| formula | space group | case | theory | remark | result | expt. |
|---|---|---|---|---|---|---|
| SrLaInSeS3 | Pmc21 | - | HSE06 | - | calculated lowest direct bandgap 2.04 eV; calculated fundamental gap including spin–orbit effects 1.87 eV | - |
| PbO2 | Pnma | - | r²SCAN | - | heat of formation -0.9 eV/atom | PbO2 (tetragonal, P42/mnm): formation enthalpy -277.4 kJ/mol (298 K) |
| CeZrAs2 | R-3m | - | r²SCAN | the magnetic order is undecided | largest local moment 0.91 Bohr magnetons; saturation magnetisation μ_0M_s 0.12 T; absolute value of the spin polarization at EF 37 %; energy of the lowest non-ferromagnetic order relative to the ferromagnetic state 2 meV per magnetic atom | - |
| Zn4Sb2Te3 (1 0 0) | I41/amd | - | r2SCAN+rVV10 | - | WF 4.9 eV | - |
| GaAl3O6 | Pc | - | r²SCAN | - | density 4.78 g/cm3; formation energy ΔEcp relative to the most competing phases 99 meV atom⁻¹; cohesion energy 5.97 eV/atom | - |
| AlTaO3 | Cm | - | r2SCANh | - | calculated bandgap energy 2.5 eV | - |
| NiTeO3 | R-3 | - | r2SCAN+U | - | heat of formation -1.2 eV/atom | - |
| Ce2Be17 | R-3m | - | r²SCAN | - | B0 107 GPa | - |
| Nd5NSe4 (3 1 -2) | C2/m | - | r²SCAN | - | surface formation energy 0.6 J m-2 | - |
| wurtzite BeS | P63mc | Li-for-Be substitution (Li_Be) | r2SCAN+rVV10, against HSE06's band edges | - | acceptor level above the VBM 0.51 eV; deepest defect level measured from the nearest band edge 0.51 eV; peak emission energy Eem of the defect 3.77 eV; classical capture barrier height in the configuration coordinate diagram 10.27 eV | - |
| SrLa2W2ReN9 | P-1 | - | r²SCAN | - | volume per atom 18 Å^3/atom | - |
| Li3Bi3Te2O12 (2 1 1) | Ia-3d | - | r²SCAN | - | surface formation energy 1.0 J m-2 | - |
| corundum-type In2O3 | R-3c | - | r²SCAN | - | volume per atom 13 Å^3/atom | volume 12.61 Å³/atom (diffraction) |
| BaSrW2O8 | I-4 | - | r²SCAN | - | heat of formation -2.9 eV/atom | - |
| BaCuGe | P213 | - | vdW-DF-cx | - | density 6.18 g/cm3; DOS at the Fermi level 0.43 per eV per atom | - |
| γ′-Cu3Al | - | - | r2SCAN+rVV10 | - | net magnetic moment μ 0.0 Bohr magnetons per atom | - |